Calculated properties

Experimentally, unstrained V2Zr (Fd-3m) has a volume of 17.01 Å³/atom (diffraction). MACE-MPA-0 (machine-learned potential) predicts that C15 V2Zr (+1.2% biaxial strain in the (001) plane) has a volume per atom of 16.7 Å^3/atom.

rev-vdW-DF2 gives MoWTe4 (#187) a bulk modulus of 40 GPa.

r²SCAN gives cubic SnCsBr3 (#221) a volume per atom of 39.9 Å^3/atom.

GGA-PBE gives Al2BiScO6 (#146) (-0.8% uniaxial strain along [1-100]) an a of 5.245 Å, a unit-cell parameter c of 13.39 Å, a mass density of 6.272 g/cm3, a ⟨dNN⟩ of 1.967 Å, a minimum distance from O to its nearest neighbors of 1.877 Å and a longest O bond length in the first coordination shell of 2.348 Å.

In the lab, Ge0.8Si0.2 (diamond, random alloy, Fd-3m) shows a band gap of 0.85 eV (300 K). r²SCAN gives Ge4Si (#166) a theoretical energy gap of 0.66 eV.

HSE predicts that AlGa3In2As6 (#8) (+1.5% biaxial strain in the (001) plane, other dimensions held) has a theoretical minimum vertical band gap of 0.811 eV.

Measurements on Nb2Se3 (P21/m) find a volume of 20.02 Å³/atom (diffraction). SevenNet-0 (machine-learned potential) gives Nb2Se3 (#11) a volume per atom of 20.9 Å^3/atom.

GGA-PBEsol predicts that YAgCs2Cl6 (#225) has a theoretical minimum vertical band gap of 4.043 eV.

Experiment gives Cu2O (Pn-3m) a band gap of 2.1 eV (298 K). HSE gives Cu2O (Pn-3m) a theoretical energy gap of 2.09 eV.

PET-OMat-S (machine-learned potential) gives CdHgZn2S4 (P1) (P1 order with 58% unlike pairs) a transverse sound velocity vt of the polycrystalline aggregate of 2.149 km s⁻¹ and a θD from elastic constants of 251.4 K.

When SnTa3 (Pm-3n) is measured, the volume is 18.36 Å³/atom (diffraction). GGA-PBEsol predicts that A15 SnTa3 has a volume per atom of 18.2 Å^3/atom.

Experimentally, TiHfO4 (Pbcn) has a static permittivity of 33.3 (ceramic, quenched (high) form). GGA-PBEsol predicts that TiHfO4 (#26) (remark: doubtful: two programs disagree under PBEsol) has an ε(0) of 16.0.

Measurements on AuI (P42/ncm) find a bulk modulus of 18.1 GPa (295 K, synchrotron powder XRD in a diamond-anvil cell to 3.3 GPa). r2SCAN+D3(BJ) gives AuI (#138) a bulk modulus of 16 GPa.

WC predicts that Cd2AsCl (#160) (+1.6% biaxial strain in the (0001) plane) has a ΔE vs. the undeformed cell of 4.392 meV per atom and an average in-plane stress (tensile positive) of 1.549 GPa.

PBE+D3(BJ) predicts that Sn2Mo2S7Se (P3m1) (+1.5% uniaxial strain along [11-20]) has a volume per atom of 19.9 Å^3/atom.

r2SCAN+rVV10 predicts that NiMnSb2S6 (#5) has a theoretical energy gap of 0.00 eV.

PET-OMAD-S+D3(BJ) (machine-learned potential) gives InGa3SeS3 (P3m1) (+1.6% biaxial strain in the (0001) plane) a ΔE vs. the undeformed cell of 4.139 meV per atom and an average in-plane stress (tensile positive) of 1.824 GPa.

GGA-PBEsol predicts that TiSi (#65) (-1.5% biaxial strain in the (001) plane) (remark: without LO-TO splitting) has a highest-frequency Γ mode without LO–TO splitting of 369 1/cm.

GGA-PBE gives Bi3V3N8 (Pm) (-0.8% uniaxial strain along [100]) a volume per atom of 16.7 Å^3/atom.

GFN1-xTB (tight binding) gives AlB7N8 (#44) (at 2 GPa) a volume per atom of 9.4 Å^3/atom.

GGA-PBE gives α-AlNaO2 (#166) (+2.4% biaxial strain in the (0001) plane) an ε(0) of 10.0.

LDA gives TiW (Cmmm) a lowest zone-center optical phonon frequency (negative if imaginary) of 159.3 1/cm.

GGA-PBEsol gives ZrTiGe2 (Pmmn) (at 3 GPa) a volume per atom of 16.8 Å^3/atom.

In experiments on MgTe (P63mc), the band gap is 3.49 eV (β, wurtzite, direct). GLLB-SC predicts that wurtzite MgTe (P63mc) has a theoretical minimum vertical band gap of 4.429 eV.

In the lab, TiS (P63/mmc) shows a volume of 15.18 Å³/atom (diffraction). GGA-PBE gives TiS (P63/mmc) a volume per atom of 14.9 Å^3/atom.

In experiments on unstrained TiN (Fm-3m), the volume is 9.49 Å³/atom (diffraction). GGA-PBE predicts that TiN (+1% uniaxial strain along [001]) has a volume per atom of 9.7 Å^3/atom.

GGA-PBEsol predicts that ZrGe2N4 (#160) (+1.5% uniaxial strain along [0001]) (remark: doubtful) has a hole effective mass mh* harmonically averaged over directions of 0.503 m₀.

GGA-PBE gives Ni3PdGeSi (#51) an enthalpy of formation of -0.38 eV atom⁻¹.

When unstrained HfSiO4 (I41/amd) is measured, the highest zone-centre phonon is 1018 cm⁻¹ (Raman spectroscopy). r²SCAN gives HfSiO4 (#187) (-1% biaxial strain in the (10-10) plane) (remark: without LO-TO splitting) a highest-frequency Γ mode without LO–TO splitting of 1214 1/cm.

MACE-MPA-0 (machine-learned potential) gives AlAuCs2I6 (#123) a bulk modulus of 18 GPa.

MACE-MPA-0 (machine-learned potential) gives Sn2PbBaO6 (#38) an enthalpy of formation of -1.93 eV atom⁻¹.

GGA-PBEsol gives Ga2MoSc (#25) (+2% biaxial strain in the (001) plane) a longest Ga bond length in the first coordination shell of 3.127 Å and a lattice strain perpendicular to the (001) planes of -1.728 %.